DFT results

crystal	space group	system	theory	remark	atomic volume [Å³/atom]	experiment
4H-SiC	P63mc	-3.6% biaxial strain in the (0001) plane	Tersoff (force field)	-	10	unstrained SiC (R3m): volume = 10.36 Å³/atom (diffraction)
Ti2TaAl3	Pmmm	-	EAM (force field)	doubtful: it relaxed to a cell whose proportions differ from the given one's by over 8%	18	-